{"formula": "MgAg6Cd", "sg": "Pmm2", "case": "spin-orbit: if heavy", "xc": "phonons alone in r2SCAN, at 300 K", "phonon-limited electrical resistivity at room temperature (r2SCAN, including any spin-orbit correction) [μΩ-cm]": 3.58, "r2SCAN electron mean free path at room temperature, including any spin-orbit correction [nm]": 30.2}
{"formula": "Ba2SnTe3", "sg": "C2/m", "xc": "HSE", "calculated bandgap energy [eV]": 2.21}
{"formula": "Co5Ir2", "sg": "C2/m", "xc": "r²SCAN", "max. atomic moment [Bohr magnetons]": 2.09, "magnetisation μ0M [T]": 1.59, "absolute DOS spin polarization at EF [%]": 65, "energy gain of the FM state over the most stable alternative spin configuration [meV per magnetic atom]": 102}
{"formula": "elpasolite Cs2NaHoCl6", "xc": "HSE", "remark": "4f levels left out", "calculated bandgap energy [eV]": 6.65}
{"formula": "Mg2Ge2AsP3", "sg": "C2", "case": "(11-1) surface plane", "xc": "r²SCAN", "surface energy γ [J m⁻²]": 0.77}
{"formula": "Zr2CS MAX phase", "xc": "r2SCAN, for the best-conducting or the mean polarisation", "remark": "above a zero of ε1 at 2.79 eV that is too damped to count", "energy of the lowest-lying plasmon mode for the most conducting or the mean polarization [eV]": 20.79}
{"formula": "wurtz-stannite Cu2CdSiSe4", "xc": "r2SCANh", "calculated bandgap energy [eV]": 1.49}
{"formula": "β-W-type Nb3In", "case": "(210) surface plane", "xc": "r²SCAN", "surface energy γ [J m⁻²]": 1.95}
{"formula": "Ti3P", "sg": "P42/n", "xc": "r²SCAN", "magnetic moment per atom [μB per atom]": 0.00}
{"formula": "Ti7W8", "sg": "P42/mnm", "case": "(110) surface plane", "xc": "r²SCAN", "work function [eV]": 4.13}
{"formula": "Lu5Pb3", "sg": "P63/mcm", "case": "(0001) surface plane", "xc": "r²SCAN", "work function [eV]": 2.84}
{"formula": "CaCo2O4", "sg": "Pnma", "case": "temperature: 300", "xc": "HSE", "highest principal lattice thermal conductivity at room temperature from the Peierls–Boltzmann equation with the HSE06 hybrid functional [W m-1 K-1]": 52.17, "orientation-averaged phonon thermal conductivity at room temperature excluding phonon-isotope scattering (BTE with the HSE06 hybrid functional) [W m-1 K-1]": 30.30, "4-phonon scattering normalised by total scattering for heat-transporting modes at room temperature (phonon Boltzmann equation, HSE06 hybrid DFT) [%]": 2.4, "phonon mean free path at 50% cumulative lattice thermal conductivity at room temperature (BTE, HSE06) [nm]": 58.8, "lattice thermal conductivity κa at room temperature (Boltzmann transport, HSE06 hybrid functional) [W m-1 K-1]": 18.31, "b-axis lattice thermal conductivity at room temperature (HSE06, phonon BTE) [W m-1 K-1]": 52.17}
{"formula": "CeCoAl4Si2", "sg": "P4/mmm", "xc": "PBEsol, harmonic", "PBEsol frequency of the lowest zone-center optical mode (imaginary given as negative) [cm^-1]": 94, "PBEsol wavenumber of the highest mode at q = 0 with no LO-TO correction [cm^-1]": 501, "lowest phonon frequency at cell-doubling q-points (PBEsol, negative if imaginary) [cm^-1]": 64, "PBEsol minimum phonon frequency ω_min (negative if imaginary, otherwise set to 0) [cm^-1]": 0, "ω_max (PBEsol phonons) [cm^-1]": 501, "average phonon frequency (PBEsol) [cm^-1]": 250}
{"formula": "SmBiTe3", "sg": "R3m", "xc": "r2SCAN+D4", "shear modulus of elasticity [GPa]": 17, "elastic modulus (E) [GPa]": 43}
{"formula": "YZrN2", "sg": "R-3m", "xc": "r2SCAN, from the Fermi surface", "directionally averaged Drude plasma energy [eV]": 6.07}
{"formula": "Sm2RhCu", "sg": "P21/m", "xc": "r²SCAN", "bulk modulus B [GPa]": 78}
{"formula": "TiV15O24", "sg": "P1", "xc": "r2SCAN+U", "bulk modulus B [GPa]": 218}
{"formula": "GaAl3O6", "sg": "R3", "xc": "r2SCAN+U", "shear modulus of elasticity [GPa]": 146, "elastic modulus (E) [GPa]": 367}
{"formula": "BaZnB2O5", "sg": "C2", "xc": "r²SCAN", "shear modulus of elasticity [GPa]": 25, "elastic modulus (E) [GPa]": 66}
{"formula": "ZrSnO4", "sg": "P2/c", "case": "temperature: 900, bands: hse06, carriers: holes, doping: 19", "xc": "phonons at Γ and the response to a field (r2SCAN)", "static dielectric constant εs (AMSET input)": 18.2, "effective POP energy [meV]": 75}
{"formula": "Ca3Ag2Ga9", "sg": "Immm", "xc": "Meep, on r2SCAN", "photomask dense-line image contrast [%]": 93.2, "mask ΔBF between two pitches [nm]": 14.8}
{"formula": "SmIrSb", "sg": "Pnma", "xc": "Meep, on r2SCAN+rVV10", "photomask dense-line image contrast [%]": 96.8, "mask ΔBF between two pitches [nm]": 5.7}
{"formula": "ilmenite-type CaSnO3", "experiment": "volume 13.29 Å³/atom (diffraction)", "xc": "optB86b-vdW", "volume per atom [Å³/atom]": 13.5}
{"formula": "olivine-type NaTmGeO4", "case": "(101) surface plane", "xc": "r²SCAN", "surface energy γ [J m⁻²]": 1.10}
{"formula": "alpha-WB", "sg": "I41/amd", "xc": "r2SCAN, from the Fermi surface", "directionally averaged Drude plasma energy [eV]": 5.90}
{"formula": "BaPb3Te4", "sg": "Cmmm", "xc": "HSE", "calculated Eg (direct) [eV]": 1.49}
{"formula": "ScAg2In4", "sg": "I4/mmm", "xc": "r²SCAN", "magnetic moment per atom [μB per atom]": 0.00}
{"formula": "Mg2CdSe3", "sg": "Cc", "xc": "r2SCAN+rVV10", "formation energy from the elements [eV atom⁻¹]": -1.21}
{"formula": "Cu2MgIn2S5", "sg": "Cm", "xc": "HSE", "formation energy from the elements [eV atom⁻¹]": -0.81}
{"formula": "hexagonal Laves phase ReBe2", "xc": "r²SCAN", "magnetic moment per atom [μB per atom]": 0.00}
{"formula": "defect chalcopyrite HgIn2Te4", "sg": "I-4", "experiment": "electron mobility 200 cm²/(V s) (defect chalcopyrite, 298 K, structure assignment uncertain)", "xc": "AMSET without the carriers' screening of phonons (r2SCAN's bands fitted to HSE06's, with spin-orbit coupling)", "electron mobility at room temperature (AMSET) [cm²/Vs]": 532, "maximum n-type power factor at room temperature (AMSET) [μW/(cm K²)]": 3.6, "Seebeck coefficient calculated with AMSET at room temperature and an electron concentration of 10¹⁹ cm⁻³ [μV/K]": -80, "peak dimensionless figure of merit for electron carriers at room temperature with an assumed phonon thermal conductivity κph": 0.10, "second-best-axis μn at room temperature computed with AMSET [cm²/Vs]": 590, "Fröhlich scattering rate for electrons in the pristine material at room temperature [per ps]": 27.6}
{"formula": "HfTiN", "sg": "Cmmm", "xc": "anisotropic Eliashberg theory in r2SCAN", "r2SCAN superconducting critical temperature from the anisotropic Eliashberg equations [K]": 0.7}